First-principles data

PdNiGeSi in Pm, point defect Al_Ge (next to 2 Ge, 2 Ni and 4 Pd), 1 in 8 / r2SCAN / density of states within about 0.4 eV of the Fermi energy: 0.272 states/eV per atom
TiTaSi4 in Amm2 / r2SCAN / density of states within about 0.2 eV of the Fermi energy: 0.391 states/eV per atom
PbGe in F-43m / PBE / lattice constant a: 6.444 Å
In2Sb2S3Te3 in Cm, sheet, 2 layers / PBE0@PBE (remark: doubtful) / EA: 4.50 eV
WCrGe2Si2 in Amm2, (010) surface, 4.6 Å film / PBE (remark: doubtful) / density of states within about 0.2 eV of the Fermi energy: 0.975 states/eV per atom
AgAs2 in Pnnm / PBE / density of states within about 0.2 eV of the Fermi energy: 0.254 states/eV per atom
VNbS4 in Cmmm / RPBE (remark: doubtful: it includes the strain energy of another functional's geometry) / heat of formation: -0.65 eV per atom
Re2C in P63/mmc / r2SCAN / lattice constant a: 2.851 Å / lattice constant c: 9.856 Å [experiment: a = 2.842, c = 9.858 Å (powder XRD)]
MgHg2Zn3O6 in C2, (100) surface, 5.1 Å film / PBEsol / ionisation energy: 6.00 eV
SnGeSeTe in R3m / PET-MAD-S 1.6 (machine-learned potential) / elastic constant C44: 27.25 GPa / Poisson's ratio (Hill): 0.225 / longitudinal sound speed in the polycrystalline material: 2.978 km/s / transverse wave speed c_T in a polycrystalline solid: 1.774 km/s / θ_D^el: 191.5 K
RuCoAl2 in P4/mmm, (110) surface, 6.2 Å film / PBE (remark: doubtful: it includes the strain energy of another functional's geometry) / E_surf: 2.17 J/m^2
Al2Ir in P4/mmm / PBE / lattice constant a: 4.286 Å / lattice constant c: 2.815 Å
zinc-blende GaP, (110) surface, 7.8 Å film / PBEsol+SOC / computed minimum direct band gap: 1.780 eV [experiment: bulk GaP (F-43m): smallest direct gap 2.78 eV (E0 end point of the alloy series)]
Nb3CN2 in P6322 / PBE / density of states within about 0.4 eV of the Fermi energy: 0.356 states/eV per atom / ΔH_mix relative to NbN (P63/mmc) and NbC (P63/mmc): -20.94 meV atom⁻¹
orthorhombic YMnO3, (100) surface, 11.2 Å film / PBEsol / E_surf: 1.10 J/m^2
Cd8Se3STe4 in P3m1 / PET-MAD-S 1.6 (machine-learned potential) / θ_D^el: 161.0 K